When InAlSbAs (P3m1) is calculated with optB88-vdW, the C44 is 20.04 GPa, the Poisson's ratio (Voigt–Reuss–Hill average) is 0.276, the Vickers hardness predicted by an empirical model is 3.809 GPa, the polycrystalline P-wave velocity is 4.173 km s⁻¹, the vt (polycrystal) is 2.322 km s⁻¹ and the Debye temperature from elastic constants is 247.7 K.
We ran PET-OMat-S (machine-learned potential) on MnFe11Ag4Pd2Ni2 (I4mm, tetragonal) and found that its C44 is 69.53 GPa, its Poisson's ratio (Voigt–Reuss–Hill average) is 0.319, its polycrystalline P-wave velocity is 4.218 km s⁻¹, its vt (polycrystal) is 2.173 km s⁻¹ and its Debye temperature from elastic constants is 304.5 K.
When Cr5Rh (P4/mmm, tetragonal) is calculated with SevenNet-0 (machine-learned potential), the C44 is 43.10 GPa, the Poisson's ratio (Voigt–Reuss–Hill average) is 0.389, the polycrystalline P-wave velocity is 6.022 km s⁻¹, the vt (polycrystal) is 2.565 km s⁻¹ and the Debye temperature from elastic constants is 372.6 K.
When NiAs-type NbS is calculated with PET-OMAD-S (machine-learned potential), the C44 is 189.9 GPa, the Poisson's ratio (Voigt–Reuss–Hill average) is 0.260, the polycrystalline P-wave velocity is 6.768 km s⁻¹, the vt (polycrystal) is 3.857 km s⁻¹ and the Debye temperature from elastic constants is 516.0 K.
When Hf4WIn3 (P4/mmm) is calculated with MACE-MPA-0 (machine-learned potential), the C44 is 72.81 GPa, the Poisson's ratio (Voigt–Reuss–Hill average) is 0.327, the polycrystalline P-wave velocity is 3.696 km s⁻¹, the vt (polycrystal) is 1.874 km s⁻¹ and the Debye temperature from elastic constants is 226.3 K.
We ran MACE-MPA-0 (machine-learned potential) on NbAg5 (P4/mmm, tetragonal) and found that its C44 is 41.89 GPa, its Poisson's ratio (Voigt–Reuss–Hill average) is 0.388, its polycrystalline P-wave velocity is 3.589 km s⁻¹, its vt (polycrystal) is 1.534 km s⁻¹ and its Debye temperature from elastic constants is 197.4 K.
We ran MACE-MPA-0 (machine-learned potential) on Ti3VPt2Si3 (P3m1, trigonal) and found that its C44 is 13.83 GPa, its Poisson's ratio (Voigt–Reuss–Hill average) is 0.417, its polycrystalline P-wave velocity is 4.528 km s⁻¹, its vt (polycrystal) is 1.705 km s⁻¹ and its Debye temperature from elastic constants is 223.2 K.
When RbAlPH (P63mc) is calculated with PET-OMAD-S (machine-learned potential), the C44 is 24.54 GPa, the Poisson's ratio (Voigt–Reuss–Hill average) is 0.245, the polycrystalline P-wave velocity is 5.040 km s⁻¹, the vt (polycrystal) is 2.927 km s⁻¹ and the Debye temperature from elastic constants is 349.1 K.
When Ni4CoAl5 (P4/mmm, tetragonal) is calculated with SevenNet-0 (machine-learned potential), the C44 is 73.89 GPa, the Poisson's ratio (Voigt–Reuss–Hill average) is 0.380, the polycrystalline P-wave velocity is 6.239 km s⁻¹, the vt (polycrystal) is 2.741 km s⁻¹ and the Debye temperature from elastic constants is 403.1 K.
We ran SevenNet-0 (machine-learned potential) on Na2MgCdF6 (R3) and found that its C44 is 24.46 GPa, its Poisson's ratio (Voigt–Reuss–Hill average) is 0.306, its polycrystalline P-wave velocity is 4.908 km s⁻¹, its vt (polycrystal) is 2.593 km s⁻¹ and its Debye temperature from elastic constants is 360.1 K.
When Lu3RuGa2Zn3 (P-62m, hexagonal) is calculated with GGA-PBEsol, the C44 is 61.27 GPa and the polycrystalline P-wave velocity is 3.823 km s⁻¹.
When YSn3 (Pm-3m, cubic) (at the lattice parameters of USn3) is calculated with GGA-PBEsol, the C44 is 44.48 GPa, the Poisson's ratio (Voigt–Reuss–Hill average) is 0.354, the polycrystalline P-wave velocity is 3.982 km s⁻¹, the vt (polycrystal) is 1.893 km s⁻¹ and the Debye temperature from elastic constants is 221.6 K. As measured, unstrained YSn3 (Pm-3m) has a Debye temperature of 210 K (calorimetric).
When Ir3Co4Pt (P4mm, tetragonal) is calculated with MACE-MPA-0 (machine-learned potential), the C44 is 148.9 GPa, the Poisson's ratio (Voigt–Reuss–Hill average) is 0.301, the polycrystalline P-wave velocity is 5.208 km s⁻¹, the vt (polycrystal) is 2.781 km s⁻¹ and the Debye temperature from elastic constants is 393.3 K.
We ran SevenNet-l3i5 (machine-learned potential) on CuAu-ordered In0.5Ga0.5Sb and found that its C44 is 17.41 GPa, its Poisson's ratio (Voigt–Reuss–Hill average) is 0.301, its Vickers hardness predicted by an empirical model is 2.241 GPa, its polycrystalline P-wave velocity is 3.120 km s⁻¹, its vt (polycrystal) is 1.663 km s⁻¹ and its Debye temperature from elastic constants is 172.3 K.
We ran MACE-MPA-0 (machine-learned potential) on Nb2Cu3Al (P63/mmc) and found that its C44 is 61.49 GPa, its Poisson's ratio (Voigt–Reuss–Hill average) is 0.319, its polycrystalline P-wave velocity is 5.511 km s⁻¹, its vt (polycrystal) is 2.844 km s⁻¹ and its Debye temperature from elastic constants is 390.6 K.
We ran BEEF-vdW on CuTlS2 (P-4m2, tetragonal) and found that its C44 is 26.64 GPa, its Poisson's ratio (Voigt–Reuss–Hill average) is 0.331, its polycrystalline P-wave velocity is 3.618 km s⁻¹, its vt (polycrystal) is 1.818 km s⁻¹ and its Debye temperature from elastic constants is 211.4 K.